[PET-MAD-S 1.6 (machine-learned potential)] cubic Laves phase ZrZn2, -2% strain applied along the [001] axis: energy relative to the unstrained cell = 3.806 meV/atom, uniaxial stress, positive in tension = -3.706 GPa
[DFT-r2SCAN] cubic BAs (space group F-43m, cubic), +2.4% strain applied along the [001] axis: theoretical smallest direct gap = 3.276 eV; vs expt.: unstrained BAs (F-43m): smallest direct gap 4.12 eV (298 K, ellipsometry)
[DFT-PBEsol] rutile SnO2, -1.5% equibiaxial strain in (001): hole mass (harmonic mean over directions) = 1.367 m_e, shear modulus (Hill average) = 88.89 GPa, Young's modulus (Hill average) = 234.0 GPa, elastic constant C11 = 250.3 GPa, elastic constant C12 = 190.5 GPa; vs expt.: unstrained SnO2 (P42/mnm): shear modulus 101.8 GPa (single crystal, average of measured elastic constants), Young's modulus 263 GPa (298 K), C12 177.2 GPa (single crystal); unstrained SnO2 (cassiterite (rutile structure), P42/mnm): C11 261.7 GPa (298 K)
[DFT (LDA)] TiSiC2 (space group P3m1): hole mass (harmonic mean over directions) = 0.300 m_e
[DFT-r2SCAN] AgTi (space group I4_1/amd, tetragonal): volume = 17.2 Å³ per atom; vs expt.: AgTi (P4/mmm): volume 17.17 Å³/atom (diffraction)
[DFT-r2SCAN] alpha-Mg: density of states within about 0.2 eV of the Fermi level = 0.388 states/eV per atom, Drude plasma energy (mean over directions) = 7.388 eV, Drude plasma energy (in the basal plane) = 7.175 eV, Drude plasma energy (along c) = 7.797 eV, resistivity times mean free path, ρλ (mean over directions) = 10.49 10⁻¹⁶ Ω m², resistivity times mean free path, ρλ (in the basal plane) = 10.92 10⁻¹⁶ Ω m²
[PET-OMAD-S (machine-learned potential)] lonsdaleite Ge: volume = 22.8 Å³ per atom; vs expt.: Ge (Fd-3m): volume 22.63 Å³/atom (298 K, diffraction)
[DFT-PBEsol] B2 ScAg (space group Pm-3m), at 5 GPa: theoretical band gap = 0.00 eV
[DFT-PBEsol] AlBP2 (space group R3m), -1% uniaxial strain along [11-20] (remark: without LO-TO splitting): highest zone-center phonon = 707 cm⁻¹
[DFT-PBEsol] Ag2CuTi (space group P3m1, trigonal): formation energy = 0.08 eV per atom
[WC] NaZnGe (space group P4/nmm) (remark: doubtful): density of states within about 0.2 eV of the Fermi level = 0.283 states/eV per atom
[GW (G0W0@PBE)] CaAl2Si2-type BaMg2As2: theoretical band gap = 1.68 eV